First-principles data

At the BLYP level, α-B (R-3m) shows a V/N of 7.7 Å^3/atom. Experimentally, it has a volume of 7.32 Å³/atom (diffraction).

At the r²SCAN+D3(BJ) level, S2 Se4 Ti3 (P-3m1) shows a V/N of 20.8 Å^3/atom.

According to DFT-r2SCAN, In1 Pd6 Sn1 (Fm-3m) has a V/N of 16.0 Å^3/atom.

At the DFT-r2SCAN level, Pb4 Se5 Sn1 (C2/m) shows a V/N of 29.0 Å^3/atom.

At the DFT-r2SCAN level, ordered BeZn2SeTe1.5S0.5 (Cm) shows a V/N of 23.0 Å^3/atom.

At the DFT-r2SCAN level, Al1 B1 N1 P1 (Pmc21) shows a V/N of 11.6 Å^3/atom.

At the DFT-r2SCAN level, C1 Ge5 Si2 (Cmm2) (at 8 GPa) shows a V/N of 17.5 Å^3/atom.

At the MACE-MPA-0 (machine-learned potential) level, BaCuSn3 (I4mm) (+1% biaxial strain in the (100) plane) shows a V/N of 27.7 Å^3/atom.